First-principles data

rev-vdW-DF2 predicts that GeSSeSn (space group No. 6) has a me* of 0.31 m0.
MACE-MPA-0 (machine-learned potential) predicts that CGeSnTa (space group No. 25) (remark: doubtful: it relaxed to a cell whose proportions differ from the given one's by over 8%; without LO-TO splitting) has a highest phonon wavenumber at q = 0 (without LO–TO splitting) of 430 cm⁻¹.
PBE gives C8Si7Sn (space group No. 160) (uniaxially strained by +2% along [11-20]) a strain energy Es of 5.423 meV atom⁻¹ and an applied uniaxial stress (σ > 0 for tension) of 7.655 GPa.
PET-OMat-S (machine-learned potential) predicts that BiO6Pb2Ta (space group No. 38) has a volume of 17.9 Å³/atom.
PET-MAD-S 1.6 (machine-learned potential) gives CdMg2Se4Zn (space group No. 6) (uniaxially strained by +1% along [100]) a strain energy Es of 0.546 meV atom⁻¹ and an applied uniaxial stress (σ > 0 for tension) of 0.675 GPa.
PBE predicts that β-K2SO4-type Ba2O4Si (pressurized to 6 GPa) has a calculated energy gap of 5.12 eV.
SevenNet-0+D3(BJ) (machine-learned potential) gives BaO6SrZr2 (space group No. 225) (remark: without LO-TO splitting) a highest phonon wavenumber at q = 0 (without LO–TO splitting) of 824 cm⁻¹.
PBE+rVV10L predicts that Li2NbO6Os (space group No. 146) (biaxially strained by +2.4% in the (0001) plane) has an electronic density of states near the Fermi level (within about 0.2 eV) of 0.562 states/eV per atom.
PBE+D3(BJ) gives GeSSe (space group No. 156) a ΔEf of -0.25 eV atom⁻¹.
PBE gives AgCoO2 (space group P4/mmm) (remark: not the ground state) a volume of 11.5 Å³/atom.
LDA predicts that Al2AsP (space group No. 8) (biaxially strained by +1.6% in the (001) plane) has a directionally averaged hole effective mass (harmonic mean) of 0.271 m0.
MACE-MPA-0 (machine-learned potential) predicts that BrNaO6Sr2 (space group No. 225) (remark: without LO-TO splitting) has a highest phonon wavenumber at q = 0 (without LO–TO splitting) of 680 cm⁻¹.
LDA predicts that AlGa2N3 (space group No. 186) (remark: doubtful: it includes the strain energy of another functional's geometry) has a ΔEf of -1.26 eV atom⁻¹.
PBE gives Al3As2Sb (space group No. 6) a ΔEf of -0.36 eV atom⁻¹.
r²SCAN gives SrPbZrRuO6 (space group Pmmm) (on the lattice of BaSrZrRuO6) (remark: doubtful) an electronic density of states near the Fermi level (within about 0.2 eV) of 0.182 states/eV per atom, a spin polarisation of the electronic states near the Fermi level of -99.85 % and a largest on-site spin moment of 1.439 μ_B.
SevenNet-0 (machine-learned potential) gives HfO4Zr (space group No. 12) (remark: without LO-TO splitting) a highest phonon wavenumber at q = 0 (without LO–TO splitting) of 740 cm⁻¹.
Experiment gives unstrained O2Si (P6222) a volume of 13.23 Å³/atom (diffraction). non-SCC DFTB (tight binding) predicts that O2Si (space group No. 181) (biaxially strained by +1.6% in the (0001) plane) has a volume of 13.2 Å³/atom.
In the lab, BTi (Pnma) shows a volume of 10.67 Å³/atom (diffraction). PBEsol gives BTi (space group No. 62) a volume of 10.4 Å³/atom.
MACE-MPA-0+D3(BJ) (machine-learned potential) predicts that Cd2MgO4Zn (space group No. 156) (biaxially strained by -3% in the (0001) plane) has a strain energy Es of 11.36 meV atom⁻¹ and a mean in-plane normal stress in the tension-positive convention of -4.461 GPa.
PBE gives IScSe2Sn (space group No. 119) (uniaxially strained by +1% along [001]) (remark: doubtful) a mean clamped-ion dielectric constant of 11.62 and a static refractive index n(0) averaged over directions of 3.409.
AM05 gives OTe2Y2 (space group No. 187) (uniaxially strained by -1% along [0001]) a calculated min. direct gap of 0.919 eV.
PBEsol gives NaPAsI (space group Pmm2) (on the lattice of AgPAsI) an electronic density of states near the Fermi level (within about 0.2 eV) of 0.283 states/eV per atom and a mean carrier speed at the Fermi energy of 7.450 10⁵ m/s.
HSE06 gives a two-dimensional (2D) nanosheet of O2PbSn an ionisation energy of 5.17 eV.
RPBE predicts that Al3PSb2 (space group No. 119) (remark: without LO-TO splitting) has a highest phonon wavenumber at q = 0 (without LO–TO splitting) of 375 cm⁻¹.
PBE+U gives HgO12V7 (space group No. 12) a ΔEf of -2.18 eV atom⁻¹.
In the lab, BaGe (Cmcm) shows a volume of 32.45 Å³/atom (diffraction). PBEsol predicts that BaGe (space group No. 63) has a volume of 31.9 Å³/atom.
PBEsol predicts that O3TiV (space group No. 221) (pressurized to 4 GPa) has a lowest optical phonon frequency at Γ (imaginary shown as negative) of -200.3 cm⁻¹.
PBEsol gives hcp Ru an electronic density of states near the Fermi level (within about 0.2 eV) of 0.769 states/eV per atom and a mean carrier speed at the Fermi energy of 6.945 10⁵ m/s.
In the lab, Au (Fm-3m) shows a shear modulus of 29 GPa, a Young's modulus of 78 GPa (fcc), a C11 of 201.6 GPa (single crystal, 0 K) and a C12 of 162.8 GPa (A1, single crystal, 298 K, adiabatic). LDA predicts that face-centered cubic Au has an electronic density of states near the Fermi level (within about 0.2 eV) of 0.279 states/eV per atom, a mean carrier speed at the Fermi energy of 13.46 10⁵ m/s, a Hill-averaged shear modulus GH of 25.44 GPa, an isotropic Young's modulus in the Voigt–Reuss–Hill (VRH) scheme of 73.18 GPa, a single-crystal elastic constant C11 of 216.3 GPa and a single-crystal elastic constant C12 of 188.8 GPa.
PBE gives Al3Ga2InN6 (space group No. 157) a volume of 11.9 Å³/atom.
RPBE gives dhcp Mg (space group No. 194) an electronic density of states near the Fermi level (within about 0.2 eV) of 0.429 states/eV per atom.
PBEsol gives HfSe (space group P-6m2) a lowest optical phonon frequency at Γ (imaginary shown as negative) of 213.8 cm⁻¹.